r²SCAN+U predicts that monoclinic CrReO4 (space group C2/m, No. 12) has a formation energy from the elements of -2.05 eV per atom.
r2SCAN gives ullmannite-type IrSbSe (space group P213, No. 198) a formation energy from the elements of -0.55 eV per atom.
r2SCAN gives tetragonal K2MnAsF (space group P4/nmm, No. 129) a computed energy band gap of 0.56 eV.
r2SCAN predicts that rhombohedral Li9Mn4Ge3O16 (space group R3, No. 146) has a cell volume per atom of 8.7 Å³/atom.
r²SCAN+rVV10 predicts that hexagonal AgPbSF (space group P63mc, No. 186) has a formation energy from the elements of -1.04 eV per atom.
r²SCAN+U gives monoclinic SrMo2O2(P2O7)2 (space group P21/c, No. 14) a magnetic moment per atom of 0.00 Bohr magnetons per atom.
r2SCAN predicts that tetragonal NpCoB4 (space group P4/mmm, No. 123) has a cell volume per atom of 9.9 Å³/atom.
r²SCAN+U gives tetragonal perovskite calcium manganese oxide a formation energy from the elements of -2.53 eV per atom. Experimentally, CaMnO3 (Pnma) has a formation enthalpy of -1238 kJ/mol (powder).